DFT results

formula, space group, theory, result, experimental value
MoSeS, P-3m1, r²SCAN+rVV10, pressure coefficient of the highest-frequency mode 4.2 cm-1/GPa; Grueneisen coefficient of the highest-lying vibrational mode 0.32; minimum mode Grüneisen parameter for frequencies at or above 50 cm-1 0.14; B 35 GPa, -
Ba2Nb2O7, "Cmc21, No. 36", r2SCAN, pressure coefficient of the highest-frequency mode 5.7 cm-1/GPa; Grueneisen coefficient of the highest-lying vibrational mode 0.36; B 55 GPa, -
FeAl2B2, "P4/mbm, No. 127", r2SCAN, pressure coefficient of the highest-frequency mode 4.0 cm-1/GPa; Grueneisen coefficient of the highest-lying vibrational mode 0.91; minimum mode Grüneisen parameter for frequencies at or above 50 cm-1 0.91; B 194 GPa, -
SrAl4, "I4/mmm, No. 139", r2SCAN, pressure coefficient of the highest-frequency mode 9.5 cm-1/GPa; Grueneisen coefficient of the highest-lying vibrational mode 1.48; minimum mode Grüneisen parameter for frequencies at or above 50 cm-1 1.16; B 57 GPa, -
CuGaS2 (copper gallium sulfide), "Pmn21, No. 31", r2SCAN, pressure coefficient of the highest-frequency mode 5.6 cm-1/GPa; Grueneisen coefficient of the highest-lying vibrational mode 1.07; minimum mode Grüneisen parameter for frequencies at or above 50 cm-1 -0.8; B 78 GPa, "CuGaS2 (chalcopyrite, I-42d): bulk modulus = 97 GPa"
YAgHfS4, "Imma, No. 74", r2SCAN, pressure coefficient of the highest-frequency mode 6.7 cm-1/GPa; Grueneisen coefficient of the highest-lying vibrational mode 1.30; minimum mode Grüneisen parameter for frequencies at or above 50 cm-1 -1.4; B 68 GPa, -
Sr2AlO4, "I4/mmm, No. 139", r2SCAN, pressure coefficient of the highest-frequency mode 11.1 cm-1/GPa; Grueneisen coefficient of the highest-lying vibrational mode 2.23; minimum mode Grüneisen parameter for frequencies at or above 50 cm-1 0.33; B 124 GPa, -
ZrW2O8, P213, r2SCAN, pressure coefficient of the highest-frequency mode 6.4 cm-1/GPa; Grueneisen coefficient of the highest-lying vibrational mode 0.62; minimum mode Grüneisen parameter for frequencies at or above 50 cm-1 -8.5; B 100 GPa, "bulk modulus = 104.3 GPa (0 K, resonant ultrasound)"